When magnesium germanium nitride in P3m1 is calculated with revPBE, the volume per atom is 12.6 Å³/atom.
When InGaPAs in R3m is calculated with DFT-PBE, the volume per atom is 25.1 Å³/atom.
When SnSiO4 in Pmma is calculated with PET-MAD-S 1.6 (machine-learned potential), the volume per atom is 22.0 Å³/atom.
We ran r2SCAN+rVV10 on Pb2SSe in P4/nmm and found that its volume per atom is 27.6 Å³/atom.
When Ti in Im-3m is calculated with DFT-PBE, the volume per atom is 17.2 Å³/atom. Measurements on it find a volume of 17.68 Å³/atom (298 K, diffraction).
We ran SevenNet-l3i5 (machine-learned potential) on WTi3O8 in C222 ((010) biaxial strain, ε = -1.5%) and found that its volume per atom is 12.3 Å³/atom.
When W2GeSi3 in I4_1md (uniaxial strain ε = +2% along [001]) is calculated with DFT (LDA), the volume per atom is 13.8 Å³/atom.
When TiTaO4 in Cmmm (at 7.5 GPa) is calculated with DFT-PBEsol, the volume per atom is 10.8 Å³/atom.
When In3PAs2 in P3m1 is calculated with GFN1-xTB (tight binding), the volume per atom is 27.5 Å³/atom.
When t-tellurium is calculated with DFT-PBEsol, the volume per atom is 31.9 Å³/atom. Experiment gives it a volume of 33.99 Å³/atom (diffraction).
When Na2YTe2F in Cmmm is calculated with DFT-PBE, the volume per atom is 29.0 Å³/atom.
We ran PET-OMat-S (machine-learned potential) on LiBiHfSnO6 in F-43m (at 9 GPa) and found that its volume per atom is 12.9 Å³/atom.
We ran SevenNet-l3i5 (machine-learned potential) on HfZrN2 in C2/m (C2/m ordering, 58% unlike pairs) and found that its volume per atom is 12.0 Å³/atom.
We ran MACE-MPA-0 (machine-learned potential) on NaTmO2 in I4_1/amd ((001) biaxial strain, ε = +1.5%) and found that its volume per atom is 13.6 Å³/atom.
When TaNb4P5 in Amm2 is calculated with DFT-PBEsol, the volume per atom is 15.6 Å³/atom.
We ran DFT-PBEsol on GeSi5 in P2/m and found that its volume per atom is 20.5 Å³/atom.
When SiSn in Pm is calculated with DFT-PBE, the volume per atom is 27.8 Å³/atom.
We ran DFT-r2SCAN on Ga8SnGeO16 in P-1 ((010) biaxial strain, ε = -2%) and found that its volume per atom is 11.1 Å³/atom.
We ran PET-OMAD-S (machine-learned potential) on wurtzite MgO in P63mc (+2% biaxial strain in the (10-10) plane) and found that its volume per atom is 12.1 Å³/atom. In experiments on unstrained MgO (Fm-3m), the volume is 9.35 Å³/atom (300 K, diffraction).
When B2 lithium auride is calculated with PBE+D3(BJ), the volume per atom is 14.0 Å³/atom.
We ran DFT-PBE on double perovskite Ca2TiSiO6 (uniaxial strain ε = -1.2% along [001]) and found that its volume per atom is 10.4 Å³/atom. Experimentally, unstrained Ca2TiSiO6 (Fm-3m) has a volume of 10.17 Å³/atom (diffraction).
When MnCo3Ni in R3m is calculated with DFT-r2SCAN, the volume per atom is 11.4 Å³/atom.
When CaLa2Zr in P-3m1 is calculated with optB88-vdW, the volume per atom is 34.3 Å³/atom.
We ran PET-OMat-S (machine-learned potential) on In2PSb in R-3m (+2% biaxial strain in the (0001) plane) and found that its volume per atom is 25.3 Å³/atom.
We ran PET-OMat-S (machine-learned potential) on KLaSn2O6 in Amm2 ((010) biaxial strain, ε = -1%) and found that its volume per atom is 13.7 Å³/atom.
When titanium orthosilicate in P2 (uniaxial strain ε = -1.5% along [001]) is calculated with DFT-PBEsol, the volume per atom is 15.7 Å³/atom.
We ran DFT-PBEsol on LaYAl2O6 in I-42m (-3.6% biaxial strain in the (001) plane) and found that its volume per atom is 10.0 Å³/atom.
We ran PBE+U on CaZn3Mn4O12 in Im-3 and found that its volume per atom is 10.1 Å³/atom.
When thorium disilicide in Fm-3m is calculated with r2SCAN+SOC, the volume per atom is 26.3 Å³/atom. As measured, ThSi2 (P6/mmm) has a volume of 20.38 Å³/atom (diffraction).
When Li8GeO6 in P63cm is calculated with DFT-PBEsol, the volume per atom is 9.3 Å³/atom. When it is measured, the volume is 9.37 Å³/atom (diffraction).
We ran r2SCAN+D3(BJ) on In4Se3S in P3m1 and found that its volume per atom is 28.9 Å³/atom.
When FeCoPtNi in Pmmm (+1% biaxial strain in the (001) plane) is calculated with DFT-PBE, the volume per atom is 12.6 Å³/atom.